Computed values

| crystal | symmetry | method | atomic volume [Å³/atom] | experiment |
|---|---|---|---|---|
| tetragonal Bi2 Cd1 Cu2 Sn1 | P-4m2 | PBEsol | 22.9 | - |
| orthorhombic Co4 Hf5 Li6 Ti1 | Amm2 | PBEsol | 16.0 | - |
| orthorhombic La1 Pd4 Pt1 | Cmmm | r2SCAN | 18.4 | - |
| triclinic Co1 Ge7 Pd2 Sb1 | P1 | PBEsol | 17.9 | - |
| Ge9C | Cm | r2SCAN | 20.3 | - |
| orthorhombic Ir5 Pt1 | Cmmm | PBEsol | 14.2 | - |
| GaS | Cm | rVV10 | 22.3 | GaS (P63/mmc): volume = 21.57 Å³/atom (diffraction) |
| orthorhombic Ru1 Ti2 | Cmcm | r2SCAN | 15.2 | - |
| A15 Nb3Ge | Pm-3n | TM | 16.8 | volume = 17.25 Å³/atom (diffraction) |
| monoclinic O6 Sr1 V2 | C2/m | r2SCAN | 13.0 | O6 Sr1 V2 (Pnma): volume = 12.49 Å³/atom (diffraction) |
| monoclinic As5 Bi3 Se12 | Pm | r2SCAN | 28.0 | - |
| monoclinic C1 Hf6 Ni2 O1 | C2/m | PET-MAD-S 1.6 (machine-learned potential) | 15.7 | - |
| monoclinic Cd1 Mg4 O6 Zn1 | Cm | PBEsol | 12.5 | - |
| TaIr3Si2 | P4/mmm | HISS | 13.6 | - |
| tetragonal La2 O1 | P4/mmm | PBEsol | 22.0 | - |
| Fr2NiH3F | Fmm2 | PET-MAD-S 1.6 (machine-learned potential) | 25.2 | - |
| orthorhombic Au1 Nb1 | Cmme | r2SCAN+D3(BJ) | 17.3 | - |
| tetragonal Co4 Pt3 | I4/mmm | MACE-MPA-0 (machine-learned potential) | 13.2 | - |
| monoclinic Na1 Rb1 S2 Zn1 | C2/c | HSE06 | 25.7 | - |
| Ti2MoC3 | Pnma | r2SCAN | 10.1 | - |
| CoPTe | P213 | PBEsol | 16.0 | - |
| orthorhombic C2 Ge1 Nb6 Sn1 | Amm2 | PET-OMat-S (machine-learned potential) | 15.8 | - |
| monoclinic Au6 Bi2 In3 Sb1 | Cm | PBEsol | 23.4 | - |
| orthorhombic Al1 Hf6 In3 Ti6 | Fmm2 | PET-OMAD-S (machine-learned potential) | 19.1 | - |